r2SCAN+rVV10 gives Sc$_2$Ge$_2$Te$_5$ (space group P$\bar{3}$m1) an average volume per atom of 28 A^3/atom.
r2SCAN+rVV10 predicts that Ga$_2$Y$_2$CsTe$_2$ (space group P$\bar{3}$m1) has an average volume per atom of 30 A^3/atom.
r2SCAN+U predicts that K2NiO2 (space group I4/mmm) has an average volume per atom of 20 A^3/atom. As measured, it has a volume of 20.06 Å³/atom (diffraction).
r2SCAN+rVV10 predicts that Ta$_2$CaF$_{12}$ (space group R$\bar{3}$) has an average volume per atom of 14 A^3/atom.